GGA-PBE predicts that ordered W₀.₅Mo₀.₅N (P3m1) (+3% (101̄0) biaxial strain, out-of-plane dimension fixed) has an E(ε) − E(0) of 42.34 meV per atom and an average in-plane stress (σxx + σyy)/2 (tensile > 0) of 18.38 GPa.

Measurements on HgF (I4/mmm) find a density of 8.73 g/cm³. r2SCAN+D3(BJ) gives HgF (P63mc) a density ρ of 10.63 g/cm³, a mean nearest-neighbour distance of 2.421 Å, a lattice parameter a of 3.108 Å, a c of 8.197 Å and a shortest interatomic distance involving Hg of 2.421 Å.

GGA-PBE predicts that Er₂Ni₂Tl (P4/mbm) has a cell volume per atom of 19.7 Å3/atom.

GFN1-xTB (tight binding) predicts that B₄N₃P (R3̄m) (remark: doubtful) has a hole effective mass (harmonic mean over directions) of 4.783 m_e.

DFT-LDA predicts that Pb3Ge8C (Pm) (on the lattice of Sn3Ge8C) has a mean nearest-neighbour distance of 2.330 Å and an average distance from the Pb site to its first coordination shell of 2.678 Å.

SevenNet-l3i5 (machine-learned potential) predicts that CoFe (P6̄m2) ((0001) biaxial strain, ε = -1%) (remark: without LO-TO splitting) has a top zone-centre optical mode of 296 cm-1.

EAM (force field) gives Mo₂Ni (Fm3̄m) (under 3 GPa) a cell volume per atom of 16.8 Å3/atom.

GGA-PBE predicts that Dy₇Fe₄Sn₁₃ (P4/m) has a cell volume per atom of 23.6 Å3/atom.

GGA-PBEsol gives alpha-manganese telluride (P6₃/mmc) ((0001) biaxial strain, ε = -3%) (remark: doubtful) a near-Fermi-level density of states (DOS, window half-width ≈ 0.2 eV) of 0.205 states/eV per atom.

r2SCAN meta-GGA predicts that Ti₂N₂O (Cmc2₁) (-3% (100) biaxial strain, out-of-plane dimension fixed) has a hole effective mass (harmonic mean over directions) of 2.507 m_e.

GGA-PBEsol predicts that ZnIn₆SiN₈ (Pm) has a cell volume per atom of 14.4 Å3/atom.

PBE0@PBE predicts that ordered Cs₀.₅K₀.₅Cl (R3̄m) ((0001) biaxial strain, ε = +0.5%) has a theoretical minimum vertical band gap of 7.093 eV.

PET-MAD-S 1.6 (machine-learned potential) gives ordered AlSe₀.₅S₀.₅ (P6₃mc) (remark: doubtful: it includes the strain energy of another functional's geometry) a ΔE relative to the P3̄m1 configuration of 0.376 meV per atom.

LAK gives TiNbAlC (P3̄m1) (ordered P3̄m1 structure with 17% unlike-atom pairs) (remark: doubtful: it includes the strain energy of another functional's geometry) a relative energy taking the P3̄m1 atomic ordering with 0% unlike-species pairs as zero of -6.937 meV per atom.

RPBE+D3 predicts that ordered In₀.₅Ga₀.₅S₀.₃₇₅Se₀.₆₂₅ (P3m1) has an electron effective mass m* of 0.14 m_e.

GGA-PBE predicts that monoclinic lithium zirconate (C2/c) ((001) biaxial strain, ε = +3%) (remark: doubtful) has a hole effective mass (harmonic mean over directions) of 1.542 m_e.

GGA-PBEsol predicts that CdZn4O5 (Cm) (-1.6% biaxial strain in the (001) plane) has an E(ε) − E(0) of 2.574 meV per atom and an average in-plane stress (σxx + σyy)/2 (tensile > 0) of -1.941 GPa.

As measured, HfO2 (phase not stated) has a formation enthalpy of -273.6 kcal/mol, or -3.955 eV/atom (298.15 K, combustion calorimetry). SevenNet-0 (machine-learned potential) gives hafnium oxide (HfO₂) (I4/m) (remark: doubtful) an E_form of -3.49 eV/atom.

Measurements on unstrained AgAsS2 (phase not stated) find a band gap of 2.11 eV (295 K, indirect, polarization parallel to crystal axis, indirect absorption edge). PBE+D4 gives trechmannite (AgAsS₂) ((0001) biaxial strain, ε = +1%) a theoretical E_gap of 0.96 eV.

GGA-PBE gives ordered Al₀.₂Sc₀.₈N (R3̄m) ((0001) biaxial strain, ε = +1%) a theoretical E_gap of 0.18 eV.

PW91 predicts that cubic perovskite CaNbO3 (Pm-3m) has a near-Fermi-level density of states (DOS, window half-width ≈ 0.2 eV) of 0.248 states/eV per atom.

PET-OMAD-S (machine-learned potential) gives Ca2SrP2O8 (R-3m) (+3.6% uniaxial strain along [0001]) an E(ε) − E(0) of 7.766 meV per atom and a σ (uniaxial, tension positive) of 5.605 GPa.

Experimentally, unstrained Rb2SnCl6 (Fm-3m) has an optical gap of 4.42 eV (powder, diffuse reflectance). DFT-LDA gives Rb2SnCl6 (Fm-3m) (on the lattice of K2SnCl6) a theoretical E_gap of 2.07 eV.

GGA-PBE gives CeO (Fm-3m) (-1.5% biaxial strain in the (111) plane) (remark: doubtful) a near-Fermi-level density of states (DOS, window half-width ≈ 0.2 eV) of 2.484 states/eV per atom.